Simulation summary

Ag1 Rb1 S2 Zn1 (C2/c, No. 15); PET-OMat-S (machine-learned potential); shear modulus (Hill average) 9.60 GPa; Young's modulus (Hill average) 26.59 GPa; Poisson's ratio (Hill average) 0.385; longitudinal speed of sound in a polycrystal 3.438 km/s; transverse speed of sound in a polycrystal 1.486 km/s; elastic Debye temperature 171.7 K
Ti4AuC2S (P-6m2), on the lattice of V4AuC2S; r2SCAN meta-GGA; computed band gap 0.00 eV
BaTiO3 (R-3); r2SCAN+D3(BJ)-ATM; volume 14.3 Å³ per atom [experimental value: BaTiO3 (R3m): volume = 12.84 Å³/atom (diffraction)]
Al4 As1 N2 P1 (P-42m, No. 111); r2SCAN meta-GGA; density 3.301 g/cm³; mean distance to the nearest neighbour 2.076 Å; lattice constant a 4.964 Å; lattice constant c 4.937 Å; mean distance from the Al site to its 4 nearest neighbours 2.159 Å
Ga1 Pd2 Pt1 (Fmmm, No. 69); DFT (PBEsol); transverse speed of sound in a polycrystal 1.935 km/s; elastic Debye temperature 266.5 K
cubic spinel CdIn2O4, biaxial ε_∥ = -1%, (110) plane; PBEsol+D3(BJ); computed smallest direct gap 1.049 eV
Au1 Ca1 Cu1 La1 (P3m1, No. 156), lattice parameters set to CaLaIrCu values; DFT-LDA; density of states within about 0.2 eV of the Fermi level 0.906 states/eV per atom; mean Fermi velocity 2.601 10⁵ m/s
NbRh5 (Cmmm), -1.2% biaxial strain in the (001) plane; r2SCAN meta-GGA; density of states within about 0.2 eV of the Fermi level 0.746 states/eV per atom; energy relative to the unstrained cell 5.791 meV/atom; mean in-plane stress, positive in tension -5.589 GPa
Si4 Ta1 Ti1 (F222, No. 22); HSE12s; computed band gap 0.00 eV
KNaS (P63/mmc); MACE-MPA-0 (machine-learned potential); lowest optical phonon at the zone centre (negative if imaginary) 31.19 cm⁻¹
Ag1 Al1 Au2 (Cmmm, No. 65); r2SCAN meta-GGA; formation energy -0.19 eV per atom
Ta2TiWC3 (R3m); HISS+SOC; density of states within about 0.2 eV of the Fermi level 0.296 states/eV per atom
Cu1 Nb1 Ru2 (Fm-3m, No. 225); HSE06 hybrid DFT; formation energy -0.09 eV per atom
InVO4 (Pnc2); r2SCAN meta-GGA; volume 11.4 Å³ per atom [experimental value: InVO4 (Cmcm): volume = 13.53 Å³/atom (diffraction)]
Cd3PbSeTe3 (R3m); PET-OMAD-S (machine-learned potential); formation energy -0.33 eV per atom
Al1 Mo3 Ta1 W3 (R3, No. 146); HSE06 hybrid DFT (remark: doubtful: it includes the strain energy of another functional's geometry); formation energy 0.04 eV per atom
N6 Sc5 Y1 (Pmmm, No. 47); HSE06 hybrid DFT (remark: doubtful: it includes the strain energy of another functional's geometry); formation energy -2.05 eV per atom
Ge4 S5 Te3 (P3m1, No. 156); r2SCAN+rVV10; formation energy -0.13 eV per atom
Cu2 Pd1 Zn4 (I4/mmm, No. 139); PET-OMAD-S (machine-learned potential); bulk modulus 116 GPa
AgPtCu4 (F-43m); r2SCAN meta-GGA; density of states within about 0.2 eV of the Fermi level 0.375 states/eV per atom; Drude plasma energy (mean over directions) 5.985 eV; resistivity times mean free path, ρλ (mean over directions) 10.18 10⁻¹⁶ Ω m²
Os1 Te1 Ti1 (F-43m, No. 216); DD-r2SCANH; computed band gap 1.09 eV
Ga3 Ir1 La1 (I4mm, No. 107); N12; volume 19.2 Å³ per atom
Al1 Mg1 (Pmmm, No. 47); r2SCAN-L; computed band gap 0.00 eV [experimental value: Al1 Mg1 (phase not stated): band gap = 0 eV (metallic, no gap)]
As2 Ga3 N1 (P3m1, No. 156), under 1.5 GPa; r2SCAN meta-GGA; volume 18.5 Å³ per atom